First-principles data

According to DFT (r2SCAN), RuCuCo [Imm2, No. 44] (same cell size and shape as RuIrCo) has a magnetic moment per atom of 1.15 μB/atom. At the DFT (PBE) level, B2 RuSi (+2% biaxial strain parallel to (001), zero out-of-plane strain) (remark: doubtful) shows a N(E) within ~0.2 eV of EF of 0.145 states/eV per atom. At the DFT (r2SCAN) level, NiGaF₅ [Cmcm, No. 63] shows a magnetic moment per atom of 0.00 μB/atom. At the MACE-MPA-0 (machine-learned potential) level, TaPtS₂Se₂ [C2/m, No. 12] (remark: doubtful: it includes the strain energy of another functional's geometry) shows a formation energy from the elements of -0.50 eV/atom. As measured, PtSi (Pnma) has a volume of 14.95 Å³/atom (diffraction). According to DFT (LDA), PtSi [P63/mmc] has a volume per atom of 15.5 Å3/atom. At the Stillinger-Weber (force field) level, Cd3ZnSe4 [Pm] (at 2 GPa) (remark: without LO-TO splitting) shows a highest phonon wavenumber at q = 0 (without LO–TO splitting) of 314 1/cm. At the DFT (PBE) level, marcasite RuP₂ (at 12 GPa) shows a calculated smallest direct gap of 1.025 eV. According to DFT (PBEsol), GaAlP₂ [P-4m2, No. 115] (-1.6% equibiaxial strain in (100)) (remark: doubtful) has an εs of 11.5.